DFT results

SrRhAl in #156
functional: r2SCAN meta-GGA
remark: the magnetic order is undecided
largest site-resolved magnetic moment: 0.12 Bohr magnetons
saturation magnetic polarisation J_s: 0.00 T
modulus of the electron spin polarization P(E_F): 13 %

MnGa3O6 in #15
functional: r2SCAN+U
largest site-resolved magnetic moment: 3.89 Bohr magnetons
saturation magnetic polarisation J_s: 0.00 T
energy of the lowest non-ferromagnetic order relative to the ferromagnetic state: -4 meV per magnetic atom

Mn3Si2O10 in #58
functional: r2SCAN+U
largest site-resolved magnetic moment: 2.50 Bohr magnetons
saturation magnetic polarisation J_s: 0.27 T
energy of the lowest non-ferromagnetic order relative to the ferromagnetic state: -21 meV per magnetic atom

MnCoAsF in #6
functional: r2SCAN+rVV10
remark: the magnetic order is undecided
largest site-resolved magnetic moment: 4.35 Bohr magnetons
saturation magnetic polarisation J_s: 0.27 T
modulus of the electron spin polarization P(E_F): 20 %
energy of the lowest non-ferromagnetic order relative to the ferromagnetic state: -20 meV per magnetic atom

ZnFeO(PO4) in #15
functional: r2SCAN+U
largest site-resolved magnetic moment: 3.99 Bohr magnetons
saturation magnetic polarisation J_s: 0.00 T
energy of the lowest non-ferromagnetic order relative to the ferromagnetic state: -78 meV per magnetic atom

Ba3Fe3O6(AsO4) in #198
functional: r2SCAN+U
largest site-resolved magnetic moment: 3.74 Bohr magnetons
saturation magnetic polarisation J_s: 0.00 T
energy of the lowest non-ferromagnetic order relative to the ferromagnetic state: -185 meV per magnetic atom

CuTiS2 in #147
functional: r2SCAN+rVV10
largest site-resolved magnetic moment: 0.32 Bohr magnetons
saturation magnetic polarisation J_s: 0.04 T
modulus of the electron spin polarization P(E_F): 28 %

VB2O4 in #15
functional: r2SCAN+U
largest site-resolved magnetic moment: 2.18 Bohr magnetons
saturation magnetic polarisation J_s: 0.00 T
energy of the lowest non-ferromagnetic order relative to the ferromagnetic state: -231 meV per magnetic atom

SrTiCu in #139
functional: r2SCAN meta-GGA
remark: the magnetic order is undecided
largest site-resolved magnetic moment: 0.05 Bohr magnetons
saturation magnetic polarisation J_s: 0.01 T
modulus of the electron spin polarization P(E_F): 4 %

K2CoO3 in #63
functional: r2SCAN meta-GGA
largest site-resolved magnetic moment: 1.93 Bohr magnetons
saturation magnetic polarisation J_s: 0.00 T
energy of the lowest non-ferromagnetic order relative to the ferromagnetic state: -30 meV per magnetic atom

Li4Cr3Nb2V3O16 in #8
functional: r2SCAN+U
largest site-resolved magnetic moment: 2.40 Bohr magnetons
saturation magnetic polarisation J_s: 0.00 T
energy of the lowest non-ferromagnetic order relative to the ferromagnetic state: -24 meV per magnetic atom

Mn3Se2S in #36
functional: r2SCAN+rVV10
largest site-resolved magnetic moment: 4.15 Bohr magnetons
saturation magnetic polarisation J_s: 0.00 T
energy of the lowest non-ferromagnetic order relative to the ferromagnetic state: -151 meV per magnetic atom

CoSnF4 in P21/c
functional: r2SCAN+U+rVV10
largest site-resolved magnetic moment: 2.63 Bohr magnetons
saturation magnetic polarisation J_s: 0.00 T
energy of the lowest non-ferromagnetic order relative to the ferromagnetic state: -13 meV per magnetic atom

MnNiSi in #189
functional: r2SCAN meta-GGA
remark: the magnetic order is undecided
largest site-resolved magnetic moment: 3.31 Bohr magnetons
saturation magnetic polarisation J_s: 1.05 T
modulus of the electron spin polarization P(E_F): 16 %
energy of the lowest non-ferromagnetic order relative to the ferromagnetic state: 1 meV per magnetic atom
lab value: MnNiSi (Pnma): net moment 0.873 μB/atom

KAgFeF6 in #82
functional: r2SCAN+U
remark: the magnetic order is undecided
largest site-resolved magnetic moment: 3.96 Bohr magnetons
saturation magnetic polarisation J_s: 0.00 T
energy of the lowest non-ferromagnetic order relative to the ferromagnetic state: 0.0 meV per magnetic atom

TiRu2P3 in Pmn21
functional: r2SCAN+rVV10
remark: the magnetic order is undecided
largest site-resolved magnetic moment: 0.14 Bohr magnetons
saturation magnetic polarisation J_s: 0.03 T
modulus of the electron spin polarization P(E_F): 0.00 %
energy of the lowest non-ferromagnetic order relative to the ferromagnetic state: 1 meV per magnetic atom